Computed values

With GGA-PBEsol, we obtain for Pb5Ti5O14 (P1) a shear modulus G of 44 GPa and an E-modulus of 113 GPa.
With r²SCAN, we obtain for Be2 Cu1 Ga1 S4 (I-4) a shear modulus G of 53 GPa and an E-modulus of 134 GPa.
With r2SCAN+rVV10, we obtain for Mg1 Y1 Zn17 (R3m) a shear modulus G of 49 GPa and an E-modulus of 124 GPa.
Calculations on O6 Ti1 V2 (Cm) with r2SCAN+U+rVV10 yield a shear modulus G of 80 GPa and an E-modulus of 206 GPa.
Calculations on Ag1 N2 O6 (C2/c) with r2SCAN+rVV10 yield a shear modulus G of 7 GPa and an E-modulus of 19 GPa.
With LDA, we obtain for β-InSe (P63/mmc) a shear modulus G of 15 GPa and an E-modulus of 39 GPa.
Calculations on ordered Bi₂Te₀.₅S₂.₅ (C2/m) with r2SCAN+rVV10 yield a shear modulus G of 16 GPa and an E-modulus of 41 GPa.
With r²SCAN, we obtain for Hf2 N1 Zr1 (Cmmm) a shear modulus G of 81 GPa and an E-modulus of 205 GPa.
With r²SCAN, we obtain for BaAl4Se7 (Pmn21) a shear modulus G of 16 GPa and an E-modulus of 40 GPa.
With r²SCAN, we obtain for inverse trirutile Cr₂WO₆ (P4₂/mnm) a shear modulus G of 114 GPa and an E-modulus of 295 GPa.
With r2SCAN+rVV10, we obtain for Ho1 S2 Tl1 (R-3m) a shear modulus G of 31 GPa and an E-modulus of 78 GPa.
Calculations on CaAl2Si2-type BaMg₂As₂ with r²SCAN yield a shear modulus G of 37 GPa and an E-modulus of 88 GPa.
With r²SCAN, we obtain for cubic SiAs₂ a shear modulus G of 57 GPa and an E-modulus of 142 GPa.
With r2SCAN+rVV10, we obtain for Cd1 Ge1 O6 Te1 (P312) a shear modulus G of 63 GPa and an E-modulus of 164 GPa.
Calculations on Cu1 Mg1 O7 P2 (P-1) with r2SCAN+U+rVV10 yield a shear modulus G of 66 GPa and an E-modulus of 169 GPa.
With r²SCAN, we obtain for PdCu (I41/amd) a shear modulus G of 47 GPa and an E-modulus of 130 GPa.
Calculations on Ba1 P3 Pt2 (P2₁/c) with r2SCAN+rVV10 yield a shear modulus G of 35 GPa and an E-modulus of 95 GPa.
With r²SCAN, we obtain for LaCuCdAs2 (P3m1) a shear modulus G of 23 GPa and an E-modulus of 62 GPa.
With GGA-PBEsol, we obtain for B2 Ir5 Mg2 Si1 (P4/mbm) a shear modulus G of 125 GPa and an E-modulus of 322 GPa.
With r²SCAN, we obtain for Ag1 Rh1 Zr4 (P4/mmm) a shear modulus G of 47 GPa and an E-modulus of 125 GPa.
Calculations on As6 Rh7 Y4 (Im-3m) with r²SCAN yield a shear modulus G of 64 GPa and an E-modulus of 168 GPa.
Calculations on Ca3MgGe2O8 (P21/c) with r²SCAN yield a shear modulus G of 44 GPa and an E-modulus of 116 GPa.
Calculations on Cu4 Nb5 Si4 (I4/m) with r²SCAN yield a shear modulus G of 108 GPa and an E-modulus of 274 GPa.
Calculations on Ba1 N4 V2 (P-31m) with r²SCAN yield a shear modulus G of 42 GPa and an E-modulus of 108 GPa.
With r²SCAN, we obtain for Rh3 Zr7 (P6₃mc) a shear modulus G of 33 GPa and an E-modulus of 89 GPa.
Calculations on CuCdAlTe3 (I-42d) with r2SCAN+rVV10 yield a shear modulus G of 21 GPa and an E-modulus of 55 GPa.
Calculations on Ba3 Co1 N3 (P6₃/m) with r²SCAN yield a shear modulus G of 19 GPa and an E-modulus of 48 GPa.
Calculations on LiBaB3S6 (Cc) with r²SCAN yield a shear modulus G of 10 GPa and an E-modulus of 26 GPa.
Calculations on Ba1 Cu2 Ga1 (R-3m) with r2SCAN+rVV10 yield a shear modulus G of 24 GPa and an E-modulus of 63 GPa.
Calculations on NiAs-type BaO (P63/mmc) with r²SCAN yield a shear modulus G of 30 GPa and an E-modulus of 79 GPa. As measured, BaO (Fm-3m) has a shear modulus of 35.4 GPa.
With r²SCAN, we obtain for quadruple perovskite SmCu₃Mn₄O₁₂ (Im-3) a shear modulus G of 115 GPa and an E-modulus of 297 GPa.
Calculations on Zr3PtC (Cmcm) with r²SCAN yield a shear modulus G of 80 GPa and an E-modulus of 207 GPa.